Calculated properties

With PET-OMat-S+D3(BJ) (machine-learned potential), we obtain for ZrSnS2Se2 in Pm a volume of 23.9 Å³ per atom.

With PET-OMat-S (machine-learned potential), we obtain for monoclinic GeSi<sub>5</sub>P<sub>2</sub>N<sub>6</sub> in Pm a volume of 13.5 Å³ per atom.

Experimentally, AlN (P63mc) has a volume of 10.43 Å³/atom (diffraction). With DFT-PBE, we obtain for layered hexagonal AlN in P63/mmc a volume of 10.0 Å³ per atom.

When FeB (Pnma) is measured, the volume is 8.23 Å³/atom (300 K, diffraction). With PET-OMat-S (machine-learned potential), we obtain for β-iron monoboride in Pnma a volume of 8.0 Å³ per atom.

Calculations on WMoSeS3 in P3m1 with MACE-MPA-0+D3(BJ) (machine-learned potential) yield a volume of 18.4 Å³ per atom.

Experiment gives LaIrSi3 (I4mm) a volume of 17.99 Å³/atom (diffraction). With MACE-MPA-0 (machine-learned potential), we obtain for tetragonal LaIrSi<sub>3</sub> in I4mm a volume of 18.3 Å³ per atom.

Calculations on orthorhombic Cd<sub>2</sub>SeS in Pmn2<sub>1</sub> with DFT (r2SCAN) yield a volume of 27.1 Å³ per atom.

With MACE-MPA-0 (machine-learned potential), we obtain for trigonal BaPb<sub>2</sub>Ti<sub>3</sub>O<sub>9</sub> in P3m1 a volume of 13.1 Å³ per atom.

In experiments on CaF2 (Fm-3m), the volume is 13.58 Å³/atom (diffraction). Calculations on α-calcium fluoride with vdW-DF-cx yield a volume of 13.6 Å³ per atom.

Measurements on Sb2SeTe2 (R-3m) find a volume of 30.32 Å³/atom (302 K, diffraction). With rev-vdW-DF2, we obtain for rhombohedral Sb<sub>2</sub>SeTe<sub>2</sub> in R3m a volume of 30.7 Å³ per atom.

Calculations on cubic Ca<sub>4</sub>SiI<sub>3</sub>Br in P-43m with DFT (LDA) yield a volume of 37.7 Å³ per atom.

With PBE+D3(BJ), we obtain for tetragonal InGaSb<sub>2</sub> in I-42d a volume of 32.1 Å³ per atom.

Calculations on TaNb3P2N2 in Pm with DFT (r2SCAN) yield a volume of 13.5 Å³ per atom.

With DFT (LDA), we obtain for trigonal ReMo<sub>2</sub>O<sub>9</sub> in P-3m1 a volume of 13.3 Å³ per atom.

With PET-OMat-S (machine-learned potential), we obtain for ZnSiCS in R3m a volume of 14.2 Å³ per atom.

With r2SCAN+D3(BJ), we obtain for triclinic AlInSe<sub>2</sub> in P1 a volume of 26.4 Å³ per atom.